Computed values

Sr₂CaS₃ (P3̄m1) was studied in LDA (remark: doubtful: it includes the strain energy of another functional's geometry), where its energy of formation equals -2.30 eV per atom.
Within r2SCAN, Ca₂AuAg (P4/mmm) is found to have an energy of formation of -0.55 eV per atom.
YZr₅Al₄ (P4/mmm) was studied in LDA (remark: doubtful: it includes the strain energy of another functional's geometry), where its energy of formation equals -0.32 eV per atom.
Within AM05, TiPdCuIn (F4̄3m) is found to have an energy of formation of -0.39 eV per atom.
Within PET-OMat-S (machine-learned potential), MgCdSnSe2S (Cm) is found to have an energy of formation of -0.70 eV per atom.
K₄Na₃AgO₄ (I4̄2m) was studied in PBEsol, where its energy of formation equals -0.97 eV per atom.
CdZnO2 (I41/amd) was studied in r2SCAN, where its energy of formation equals -1.36 eV per atom.
RbK₃S₂ (P4̄m2) was studied in HSE06, where its energy of formation equals -1.11 eV per atom.
Sn4GeSi3 (R3m) was studied in optB88-vdW, where its energy of formation equals 0.19 eV per atom.
Within SevenNet-0 (machine-learned potential), SrPd₂SiAs (I4mm) is found to have an energy of formation of -0.83 eV per atom.
Within PET-OMat-S (machine-learned potential), NbB₂ (P6₃/mmc) is found to have an energy of formation of -0.57 eV per atom. Measurements on NbB2 (P6/mmm) find a formation enthalpy of -181 kJ/mol (298 K, direct synthesis calorimetry).
Within PBEsol, InAlMo₂O₈ (P3̄m1) is found to have an energy of formation of -2.08 eV per atom.
MgCoNi₂C (P4/mmm) was studied in OFR2 (remark: doubtful: it includes the strain energy of another functional's geometry), where its energy of formation equals -0.14 eV per atom.
Within SevenNet-l3i5 (machine-learned potential), CsNa₂ScP₂O₈ (P3̄m1) is found to have an energy of formation of -2.51 eV per atom.
Within MACE-MPA-0 (machine-learned potential), In₂Bi (P6₃/mmc) is found to have an energy of formation of 0.00 eV per atom.
Sc2GaAl3N6 (P3m1) was studied in r2SCAN, where its energy of formation equals -1.41 eV per atom.
Ba₂LaPdO₆ (Fm3̄m) was studied in r2SCAN, where its energy of formation equals -2.30 eV per atom.
BaPdO₃ (P6₃22) was studied in HSE06, where its energy of formation equals -1.48 eV per atom.
Within PET-OMAD-S (machine-learned potential), ZrAgZn (P-6m2) is found to have an energy of formation of -0.22 eV per atom.
Within r²SCAN+D3(BJ), In4AlP4As (Imm2) is found to have an energy of formation of -0.41 eV per atom.
ZrCoZn (Cmcm) was studied in r²SCAN+rVV10, where its energy of formation equals -0.31 eV per atom.
Within LDA, Ge₅Si₃ (R3m) (remark: doubtful: it includes the strain energy of another functional's geometry) is found to have an energy of formation of 0.03 eV per atom.
TiMoSi (P6̄2m) was studied in PBEsol, where its energy of formation equals -0.63 eV per atom.
CaZn₂SO₆ (R3̄) was studied in LDA (remark: doubtful: it includes the strain energy of another functional's geometry), where its energy of formation equals -1.86 eV per atom.